Computed values

Pt4GeSi3 (Pmc21); r2SCAN (remark: doubtful: the average over energy may be far from the value at the Fermi level itself, and can even change the other way); N(E) within ~0.4 eV of E_F 0.237 states/eV per atom
Nb3ReS4Se4 (P3m1), under biaxial strain of -2% in the (0001) plane; GFN1-xTB (tight binding) (remark: doubtful: it relaxed to a cell whose proportions differ from the given one's by over 8%); N(E) within ~0.4 eV of E_F 0.943 states/eV per atom; E(ε) − E(0) 3.713 meV atom⁻¹; mean in-plane stress (negative in compression) -2.072 GPa
InAuO (Cmme); PBE; N(E) within ~0.4 eV of E_F 0.140 states/eV per atom
TiMo2NbS8 (P3m1), +2% biaxial strain in the (0001) plane; r²SCAN+rVV10; N(E) within ~0.4 eV of E_F 0.303 states/eV per atom
Fe3SSe2 (Cmcm), on the lattice of Cu3SSe2; PBE; N(E) within ~0.4 eV of E_F 1.038 states/eV per atom; DOS spin polarization near E_F -37.32 %; largest single-site spin moment (m_max) 2.697 μB
Si2GeSn (Cm), strained +3.6% in shear between [010] and [100]; vdW-DF2; N(E) within ~0.4 eV of E_F 0.106 states/eV per atom
CuMnSb (I-4m2), +2% uniaxial strain parallel to [001]; PBEsol; N(E) within ~0.4 eV of E_F 0.404 states/eV per atom; largest single-site spin moment (m_max) 3.847 μB; E(ε) − E(0) 1.401 meV atom⁻¹; uniaxial stress σ (positive in tension) 1.275 GPa [expt.: unstrained CuMnSb (cubic half-Heusler, F-43m): ordered moment = 3.9 μB (for Mn)]
Ru3RhCo2Al6 (Cm), -1.2% biaxial strain in the (001) plane; PBEsol (remark: doubtful); N(E) within ~0.4 eV of E_F 0.464 states/eV per atom
Mg3Cu2O4Cl2 (I4/mmm); PBEsol (remark: doubtful: it relaxed to a cell whose proportions differ from the given one's by over 8%); N(E) within ~0.4 eV of E_F 0.147 states/eV per atom
FeIr2NbO8 (Imm2); PBEsol; N(E) within ~0.4 eV of E_F 0.444 states/eV per atom; DOS spin polarization near E_F -19.97 %; largest single-site spin moment (m_max) 0.893 μB
NbW2MoS8 (P3m1), under biaxial strain of -1.5% in the (0001) plane; rev-vdW-DF2; N(E) within ~0.4 eV of E_F 0.209 states/eV per atom; E(ε) − E(0) 7.444 meV atom⁻¹; mean in-plane stress (negative in compression) -4.293 GPa
HfNbAlC (P-3m1); SCAN; N(E) within ~0.4 eV of E_F 0.327 states/eV per atom
Mn2FeNi9 (Cmmm), under biaxial strain of +2% in the (001) plane; vdW-DF-cx; N(E) within ~0.4 eV of E_F 0.909 states/eV per atom; DOS spin polarization near E_F -9.37 %; largest single-site spin moment (m_max) 3.204 μB
Pb3HfNb2O9 (Cmmm); PBE; N(E) within ~0.4 eV of E_F 0.309 states/eV per atom
Au10InBi (C2), under biaxial strain of -1.5% in the (100) plane; PBEsol; N(E) within ~0.4 eV of E_F 0.288 states/eV per atom; E(ε) − E(0) 4.488 meV atom⁻¹; mean in-plane stress (negative in compression) -2.624 GPa
Sn3Pb3P8 (P-6), at 1 GPa; PBEsol; N(E) within ~0.4 eV of E_F 0.500 states/eV per atom
Pd3Ni5Si8 (Cm), -1.5% uniaxial strain along [001]; PBEsol; N(E) within ~0.4 eV of E_F 0.287 states/eV per atom
Co8SiGe3 (P-6m2), 7.5 GPa; PBEsol; N(E) within ~0.4 eV of E_F 1.127 states/eV per atom
Ag5Pb2O6 (P-31m), -3.6% uniaxial strain parallel to [0001]; r2SCAN; N(E) within ~0.4 eV of E_F 0.100 states/eV per atom; E(ε) − E(0) 8.071 meV atom⁻¹; uniaxial stress σ (positive in tension) -4.438 GPa
AuAg2Cu2In7 (P2), (001) in-plane biaxial strain of -3%, no out-of-plane cell relaxation; r2SCAN; N(E) within ~0.4 eV of E_F 0.341 states/eV per atom; mean in-plane stress (negative in compression) -5.741 GPa
Bi2Se (P-3m1), +1% biaxial strain in the (0001) plane; r²SCAN+D3(BJ); N(E) within ~0.4 eV of E_F 0.517 states/eV per atom; mean in-plane stress (negative in compression) 0.595 GPa
WSe3 (P6/mmm); PBE; N(E) within ~0.4 eV of E_F 0.744 states/eV per atom
AuCu3Sn4 (C2), under biaxial strain of -1% in the (001) plane; LDA; N(E) within ~0.4 eV of E_F 0.319 states/eV per atom; E(ε) − E(0) 1.897 meV atom⁻¹; mean in-plane stress (negative in compression) -1.669 GPa
L12 MnPt3, FM; r2SCAN; N(E) within ~0.4 eV of E_F 0.625 states/eV per atom; DOS spin polarization near E_F 18.80 %; largest single-site spin moment (m_max) 4.118 μB [expt.: MnPt3 (Cu3Au type, Pm-3m): ordered moment = 3.6 μB (for Mn, 77 K, neutron diffraction and magnetization)]